Computed values

## SnSSe (space group Cm), sheet, 1 layer
r²SCAN+D3(BJ) results
mean distance to the nearest neighbour: 2.615 Å
height between the outermost atoms: 3.270 Å
lattice constant a: 3.741 Å
lattice constant b: 19.39 Å

## Al4P2AsSb (space group R3m), Ge_P defect (site 1 of 2), sublattice concentration 1/8
r2SCAN results
lattice constant a: 4.015 Å
lattice constant c: 40.03 Å
mean distance from the doped site to its 4 nearest neighbours: 2.417 Å
change in volume per atom: 0.506 %

## MgHf2O5 (space group Cmcm)
PBE results
remark: doubtful
hole mass (harmonic mean over directions): 1.047 m_e

## Al4ZrTiO10 (space group Amm2)
LDA results
formation energy: -3.40 eV per atom

## Pt3Te2Se4, 2D sheet
rev-vdW-DF2 results
ionization potential: 5.29 eV

## Eu4Se3S (space group Pm-3m)
PBEsol results
formation energy: -2.12 eV per atom

## SrMn2O4 (space group C2/c)
HSE06 results
computed widest gap near the Fermi level: 3.836 eV
computed gap between filled and empty levels: 3.836 eV
largest spin moment on one atom: 3.226 μB

## GST124 (space group R3m), 2D sheet, 2 layers thick
LDA results
remark: doubtful
work function: 4.49 eV

## CsBrF (space group I4/mmm), (110) surface, 9.1 Å film
PBEsol results
electron affinity: 3.05 eV

## SrCuSb (space group P63/mmc), Ge substituting for Sb, 1 in 8
PBEsol results
remark: doubtful
substitution energy: 0.76 eV

## tetragonal sodium niobate (space group P4/mbm)
r2SCAN results
computed band gap: 2.13 eV
observed: NaNbO3 (Pbcm): optical gap 3.5 eV (at an unstated temperature, by electron energy-loss spectroscopy, on a polycrystal)

## platinum diarsenide (10-11) (space group P-3m1), 13.1 Å slab
MACE-MPA-0 (machine-learned potential) results
surface energy: 0.38 J/m²

## zirconium digermanide (010) (space group Cmcm), 22.3 Å slab
PBEsol results
computed band gap: 0.00 eV
observed: bulk ZrGe2 (oC12 (ZrSi2), Cmcm): band gap 0 eV (a metal, no gap)

## bcc tantalum (001), 14.8 Å slab
PET-OMat-S (machine-learned potential) results
surface energy: 2.50 J/m²
observed: Ta (bcc, Im-3m): mean surface energy 2.8 J/m²

## GeSi2N4 (space group P21/m), (010) surface, 6.0 Å film
PBE0@PBE results
electron affinity: 3.85 eV

## InGaBP3 (space group P3m1)
r2SCAN results
hole mass (harmonic mean over directions): 0.240 m_e